Simulation summary

* cristobalite-type BPO4 [I-4]: HSE calculated direct band gap 9.76 eV
* Co4Ni16OsPt19 [I4]: r²SCAN net spin moment 0.78 μ_B/atom
* tetragonal TiB₂ (titanium diboride) [I4₁/amd, No. 141]: r²SCAN D_calc 4.55 g/cm^3, cohesive energy (E_coh) 6.78 eV atom⁻¹, total DOS at the Fermi energy 0.048 per eV per atom; vs observed: TiB2 (P6/mmm): density 4.5 g/cm³ (pore-free), cohesive energy 1860 kJ/mol
* monoclinic IrCeSr₂O₆ [P2₁/c, No. 14]: r2SCAN+U mean atomic volume 14.1 Å³ per atom; vs observed: volume 14.07 Å³/atom (diffraction)
* trigonal Au₈Sc₆SrKGe₈ [P3m1, No. 156]: r²SCAN bulk modulus B 78 GPa
* hexagonal Al₆Be₂Ru₃Hf [P6/mmm, No. 191]: r²SCAN bulk modulus B 164 GPa
* triclinic GaFe₂MnO₆ [P1̄, No. 2]: r2SCAN+U ΔHf -1.86 eV atom⁻¹
* tetragonal MoW₂Sc [P4/nmm, No. 129]: r²SCAN bulk modulus B 153 GPa